Calculated properties

[LDA] GeSi3O8 in C2: unit cell dimension a = 6.948 Å, b lattice parameter = 6.938 Å, c-axis lattice parameter = 6.822 Å, ρ = 2.877 g/cc, mean nearest-neighbour distance = 1.623 Å, conventional unit-cell parameter β = 90.22 degrees
[MACE-MPA-0 (machine-learned potential)] monoclinic soda ash, (100) in-plane biaxial strain of +3.6%: volume per atom = 12.9 Å³/atom [experiment: unstrained Na2CO3 (C2/m): volume 11.56 Å³/atom (295 K, diffraction)]
[MACE-MPA-0+D3(BJ) (machine-learned potential)] InGaAl2S6 in R3: G_VRH = 37.44 GPa, E_VRH = 99.41 GPa, elastic constant C11 = 157.8 GPa, elastic constant C12 = 79.86 GPa, elastic constant C13 = 59.34 GPa, elastic constant C33 = 154.5 GPa
[r²SCAN] PbHgS2 in P3m1: harmonic mean of the directional hole effective masses = 0.722 m_e
[optB88-vdW] Sn5CdO6 in P4mm (remark: doubtful: it includes the strain energy of another functional's geometry): E_f = -1.40 eV/atom
[GGA-PBEsol] SbIn in C2/m: avg. NN distance at the Sb site (12 neighbors) = 3.384 Å
[GGA-PBEsol] KFeZr2O6 in P4/mmm: ρ = 4.612 g/cc, mean nearest-neighbour distance = 2.186 Å, unit cell dimension a = 4.047 Å, c-axis lattice parameter = 8.209 Å, avg. NN distance at the Fe site (12 neighbors) = 2.701 Å
[HSE06@PBE] GaAl2Sb3 in Imm2, -1% uniaxial strain along [010]: calculated direct gap E_g,dir = 1.305 eV
[GGA-PBE] RbPbF3 in Pm-3m, at 2 GPa: volume per atom = 22.3 Å³/atom
[GGA-PBE] ordered W0.5Mo0.5O3 in P4mm, 1.5 GPa: volume per atom = 14.2 Å³/atom
[SevenNet-l3i5 (machine-learned potential)] TiMoN2 in R-3m: elastic constant C44 = 104.9 GPa
[r²SCAN] rosiaite (lead metaantimonate): effective mass of electrons = 0.41 m_e
[GGA-PBEsol] La3Ag3Si2Ge in P-6: volume per atom = 22.0 Å³/atom
[rVV10] GaAs in I4mm, at 1.5 GPa: volume per atom = 21.2 Å³/atom [experiment: GaAs (F-43m) at ambient pressure: volume 22.59 Å³/atom (diffraction)]
[vdW-DF] MnTe (manganese(II) telluride) in P63/mmc, 0.5 GPa (remark: doubtful): electronic density of states near the Fermi level (within about 0.2 eV) = 0.201 states/eV per atom
[vdW-DF-cx] NaMnBi in P4/nmm, (110) in-plane biaxial strain of -1.5%: magnetic moment = 0.00 Bohr magnetons per atom
[SevenNet-l3i5 (machine-learned potential)] Pb2TiCrO6 in P4/mmm: volume per atom = 12.2 Å³/atom
[PET-OMat-S (machine-learned potential)] Pd2AgLi in Fm-3m, cell parameters taken from Pd2AgCu (remark: without LO-TO splitting): highest optical phonon frequency at Γ = 323 cm-1
[GGA-PBE] Ga5AlAs6 in C222, (001) in-plane biaxial strain of +1% (remark: doubtful: the gap is so narrow that the bands may be inverted): effective mass of electrons = 0.02 m_e
[MACE-MPA-0 (machine-learned potential)] Sr2TaO2S2 in Imm2: volume per atom = 19.8 Å³/atom
[GGA-PBE] Ba2HfSnSe6 in P4/mmm, 2.5 GPa: calculated band gap E_g = 0.00 eV
[GGA-PBE] SnTe2 (tin ditelluride), atomically thin sheet: electron work function = 5.22 eV
[PBE0@PBE] InB2N3 in Amm2: calculated band gap E_g = 2.17 eV
[PET-OMAD-S (machine-learned potential)] Be (beryllium) in P63/mmc, (0001) in-plane biaxial strain of +1.6%: strain energy = 3.459 meV per atom, half-trace of the in-plane stress tensor (compression negative) = 4.332 GPa
[GGA-PBE] AuLiZn2 in Fm-3m, cell parameters taken from AuScZn2: bulk modulus K = 49 GPa
[r²SCAN] ordered NbS0.5Se1.5 in P3m1 (remark: doubtful: it includes the strain energy of another functional's geometry): E_f = -1.02 eV/atom
[LAK] K2AgMnF6 in Fm-3m (remark: doubtful: it includes the strain energy of another functional's geometry): E_f = -2.78 eV/atom
[HSE06@PBE] ordered InSe0.5S0.5, atomically thin sheet (remark: doubtful): IP = 6.64 eV
[GGA-PBEsol] TaSbO5 in I4mm, 3 GPa: volume change = -2.354 %
[r²SCAN] ordered Mg0.5Zn0.5CoF5 in C2: volume per atom = 12.0 Å³/atom
[GW (G₀W₀@PBE)] Be2GaN2Cl in P-6m2: calculated band gap E_g = 2.53 eV
[r²SCAN] NbVO5 in Cm, (001) in-plane biaxial strain of -2.4%: longest O–neighbour distance in the first coordination sphere = 2.163 Å, ε_⊥ (normal to the (001) plane) = 3.380 %